DFT results

Crystal; Symmetry; measured; Functional; Result
beta-Sr2GeN2; -; Sr2GeN2 (P42/mbc): volume 18.74 Å³/atom (diffraction); r²SCAN; mean atomic volume 19 Å3/atom
ZrFe3Si2 (zirconium iron silicide); C2/m, No. 12; -; r²SCAN+DMFT at 600 K with a fixed double counting; "relative change in ρ at one-tenth of the assumed scattering rate 11 %; electronic thermal conductivity κ_e in the paramagnetic state at 600 K from DMFT 8.4 W/(m·K)"